{"compound": "rhombohedral Nb2RuCo3", "space_group": "R-3m", "system": "+3% biaxial strain in the (0001) plane", "method": "r²SCAN", "density of states N(E) averaged over approximately EF ± 0.2 eV [states/eV per atom]": 1.511, "mean in-plane stress σ∥ (positive = tensile) [GPa]": 11.58}
{"compound": "rhombohedral Hg3Zn4Te7", "space_group": "R3m", "system": "-3% biaxial strain in the (0001) plane", "method": "Stillinger-Weber (force field)", "volume per atom [A^3/atom]": 30}
{"compound": "tetragonal TaCoNi2Al4", "space_group": "P4/mmm", "method": "r²SCAN", "magnetic moment per atom [μB/atom]": 0.2}
{"compound": "orthorhombic AlWTiHf2N5", "space_group": "Imm2", "method": "PBEsol+DMFT", "largest long-lived d-shell local moment in the paramagnetic state [μ_B]": 0.190, "largest unscreened (instantaneous) d-shell local moment [μ_B]": 1.445, "effective mass enhancement": 1.138}
{"compound": "trigonal LiAcFeH6", "space_group": "P3m1", "method": "GGA-PBEsol", "remark": "doubtful", "average ε∞": 7.618, "long-wavelength refractive index n∞ averaged over polarisation directions": 2.760}
{"compound": "tetragonal OCl2", "space_group": "I4_1/amd", "system": "at 1 GPa", "method": "rev-vdW-DF2", "calculated band gap [eV]": 0.8}
{"compound": "monoclinic Ge", "space_group": "C2/m", "method": "CHGNet 0.3.0 (machine-learned potential)", "remark": "without LO-TO splitting", "highest Γ-point phonon frequency [cm^-1]": 201, "experiment": "Ge (Fd-3m): highest zone-centre phonon = 301 cm⁻¹ (Raman spectroscopy)"}
{"compound": "monoclinic Pb2YNbO6", "space_group": "C2/m", "method": "GGA-PBEsol", "volume per atom [A^3/atom]": 14}
{"compound": "trigonal Ga3B3As4P2", "space_group": "P3m1", "method": "GGA-PBEsol", "volume per atom [A^3/atom]": 17}
{"compound": "purple gold (AuAl2)", "method": "r²SCAN", "density of states N(E) averaged over approximately EF ± 0.2 eV [states/eV per atom]": 0.294, "average vF [10⁵ m/s]": 11.26}
{"compound": "cubic PuIn3", "space_group": "Pm-3m", "method": "LDA (VWN)", "remark": "not the ground state; doubtful", "density of states N(E) averaged over approximately EF ± 0.2 eV [states/eV per atom]": 2.392, "spin polarisation near the Fermi level [%]": 77.46, "maximum atom-resolved spin moment [μ_B]": 4.924}
{"compound": "orthorhombic Au2ZnSiSe4", "space_group": "Pmn2_1", "system": "-2% uniaxial strain along [001]", "method": "r²SCAN", "volume per atom [A^3/atom]": 24}
{"compound": "SnZnGe2O6", "space_group": "R3", "system": "R3 order with 58% unlike pairs", "method": "r²SCAN", "ΔE relative to the R3 ordered structure (100% unlike pairs) [meV atom⁻¹]": 1.059}
{"compound": "cubic Al", "space_group": "Im-3m", "system": "at 10 GPa", "method": "GGA-PBEsol", "volume per atom [A^3/atom]": 15, "experiment": "Al (Fm-3m) at ambient pressure: volume = 16.60 Å³/atom (diffraction)"}
{"compound": "CsIrS2", "space_group": "P63/mmc", "method": "HSE", "B0 [GPa]": 76}
{"compound": "Ti4CoAu8Al3", "space_group": "P4/mmm", "system": "at 8 GPa", "method": "LDA", "magnetic moment per atom [μB/atom]": 0.1}
{"compound": "cubic AuAl", "space_group": "P2_13", "method": "EAM (force field)", "volume per atom [A^3/atom]": 17}
{"compound": "monoclinic MgCrF5", "space_group": "C2/c", "system": "spins up-up-down-down", "method": "r²SCAN", "maximum atom-resolved spin moment [μ_B]": 2.731}
{"compound": "tetragonal Pt6PbAl", "space_group": "P4/mmm", "method": "PET-OMat-S (machine-learned potential)", "volume per atom [A^3/atom]": 16}
{"compound": "Ti2NbSnS8", "space_group": "P2/m", "system": "on the lattice of Hf2NbSnS8", "method": "r²SCAN+D3(BJ)", "density of states N(E) averaged over approximately EF ± 0.4 eV [states/eV per atom]": 0.355}
{"compound": "orthorhombic MgHgZnTe3", "space_group": "Imm2", "system": "+5.4% shear strain between [010] and [001]", "method": "r²SCAN", "CBM effective mass [m₀]": 0.10}
{"compound": "Cu2CdGeTe4", "space_group": "Ama2", "method": "r²SCAN", "formation enthalpy [eV/atom]": -0.2}
{"compound": "orthorhombic KTlCdSnTe4", "space_group": "I222", "method": "LDA", "remark": "doubtful: it includes the strain energy of another functional's geometry", "formation enthalpy [eV/atom]": -0.4}
{"compound": "cubic V3GaC", "space_group": "Pm-3m", "system": "on the lattice of Ti3GaC", "method": "LDA (VWN)", "density of states N(E) averaged over approximately EF ± 0.2 eV [states/eV per atom]": 1.557, "spin polarisation near the Fermi level [%]": 2.84, "maximum atom-resolved spin moment [μ_B]": 0.294}
{"compound": "rhombohedral PtAl", "space_group": "R-3m", "method": "GGA-PBEsol", "density of states N(E) averaged over approximately EF ± 0.2 eV [states/eV per atom]": 0.267, "average vF [10⁵ m/s]": 9.868, "Voigt–Reuss–Hill shear modulus [GPa]": 62.20, "Young's modulus (Voigt–Reuss–Hill average) [GPa]": 168.4, "elastic stiffness constant C11 [GPa]": 241.4, "elastic stiffness constant C12 [GPa]": 159.6}
{"compound": "rhombohedral NbSn2S3Se3", "space_group": "R3", "system": "at 6 GPa", "method": "rev-vdW-DF2", "volume per atom [A^3/atom]": 21}
{"compound": "tetragonal FeCoPd6", "space_group": "P4/mmm", "system": "-1.5% biaxial strain in the (001) plane", "method": "GGA-PBEsol", "volume per atom [A^3/atom]": 14}
{"compound": "monoclinic Co3PdNi4", "space_group": "C2/m", "system": "+2% biaxial strain in the (100) plane", "method": "MGGAC", "calculated band gap [eV]": 0.0}
{"compound": "orthorhombic CsMg3ZnPAs2", "space_group": "Pmm2", "method": "MACE-MPA-0+D3(BJ) (machine-learned potential)", "wavenumber of the lowest-lying optical phonon at the Brillouin zone centre (negative if imaginary) [cm^-1]": 48.79}
{"compound": "cubic HgS", "space_group": "Pm-3m", "method": "mBEEF", "volume per atom [A^3/atom]": 21, "experiment": "HgS (F-43m): volume = 25.05 Å³/atom (diffraction)"}
{"compound": "monoclinic TlAgCdS2", "space_group": "P2/c", "method": "GGA-PBEsol", "formation enthalpy [eV/atom]": -0.3}
{"compound": "orthorhombic SrGaBO4", "space_group": "Pnma", "method": "MACE-MPA-0 (machine-learned potential)", "formation enthalpy [eV/atom]": -2.6}